DFT results

With TPSS, we obtain for PtNiSi2 in P21, monoclinic ((001) biaxial strain, ε = +3%) a volume of 13.7 Å3/atom. With MACE-MPA-0 (machine-learned potential), we obtain for Co2PdNi in Cmmm, orthorhombic a volume of 12.2 Å3/atom. With BKS (force field), we obtain for β-quartz silica (uniaxial [1-100] strain of -0.75%) a volume of 13.8 Å3/atom. In experiments on unstrained SiO2 (P6222), the volume is 13.23 Å³/atom (diffraction). With PET-OMAD-S (machine-learned potential), we obtain for ordered Zr0.5Ti0.5C in R-3m, rhombohedral a volume of 11.3 Å3/atom. With GGA-PBE, we obtain for TiMo in Cmmm, orthorhombic (4 GPa) a volume of 15.6 Å3/atom. Calculations on Sr4As2O in I4/mmm (+3% uniaxial strain along [110]) with PBE+D3(BJ) yield a volume of 27.4 Å3/atom. Calculations on Mg2ZnO3 in P-3m1, trigonal with LDA yield a volume of 9.1 Å3/atom. With MACE-MPA-0 (machine-learned potential), we obtain for titanium orthosilicate (TiSiO4) in Pmma, orthorhombic a volume of 20.7 Å3/atom.